We ran SCAN+rVV10 on tetragonal Al<sub>5</sub>AuLa in P4/mmm and found that its theoretical electronic band gap is 0.00 eV.
When TiS2 in P63mc (+2.4% biaxial strain in the (0001) plane, other dimensions held) is calculated with HSE06+D3(BJ), the theoretical electronic band gap is 0.81 eV. In experiments on TiS2 (P-3m1), the band gap is 0.3 eV (give or take 0.1, an indirect gap, at an unstated temperature, by angle-resolved photoemission, on a nearly stoichiometric sample).
When chalcopyrite BCuS<sub>2</sub> is calculated with evGW@r²SCAN, the theoretical electronic band gap is 2.66 eV. Experimentally, it has an optical gap of 3.61 eV (at an unstated temperature, by diffuse reflectance, on a powder).
We ran DFT-PBEsol on orthorhombic CdHg<sub>4</sub>STe<sub>4</sub> in Imm2 and found that its theoretical electronic band gap is 0.00 eV.